1. orthorhombic ZrGeTe4 in Cmc2_1, temperature: 300: Boltzmann equation in r2SCAN+rVV10 mean lattice thermal conductivity at 300 K by the Boltzmann equation in r2SCAN 3.72 W/(m K), lattice thermal conductivity in its worst direction at 300 K by the Boltzmann equation in r2SCAN 1.03 W/(m K), ratio of the best direction's lattice thermal conductivity to the worst's at 300 K by the Boltzmann equation in r2SCAN 7.24, mean width of the phonons, as a share of their frequency, at 300 K by the Boltzmann equation in r2SCAN 1.30 %, share of the lattice thermal conductivity that is tunnelling between modes at 300 K by the Boltzmann equation in r2SCAN 1.00 %
2. orthorhombic Rb2Zn5As4 in Cmcm, temperature: 300: Boltzmann equation in r2SCAN mean lattice thermal conductivity at 300 K by the Boltzmann equation in r2SCAN 1.45 W/(m K), lattice thermal conductivity in its worst direction at 300 K by the Boltzmann equation in r2SCAN 1.10 W/(m K), ratio of the best direction's lattice thermal conductivity to the worst's at 300 K by the Boltzmann equation in r2SCAN 1.50, mean width of the phonons, as a share of their frequency, at 300 K by the Boltzmann equation in r2SCAN 4.83 %, share of the lattice thermal conductivity that is tunnelling between modes at 300 K by the Boltzmann equation in r2SCAN 18.98 %
3. half-Heusler LuNiSb in F-43m, temperature: 300: Boltzmann equation in r2SCAN mean lattice thermal conductivity at 300 K by the Boltzmann equation in r2SCAN 11.21 W/(m K), lattice thermal conductivity in its worst direction at 300 K by the Boltzmann equation in r2SCAN 11.21 W/(m K), ratio of the best direction's lattice thermal conductivity to the worst's at 300 K by the Boltzmann equation in r2SCAN 1.00, mean width of the phonons, as a share of their frequency, at 300 K by the Boltzmann equation in r2SCAN 0.78 %, share of the lattice thermal conductivity that is tunnelling between modes at 300 K by the Boltzmann equation in r2SCAN 0.49 %; vs experiment: thermal conductivity 5.9 W/(m K) (polycrystal, 300 K, less the electrons' part, laser flash)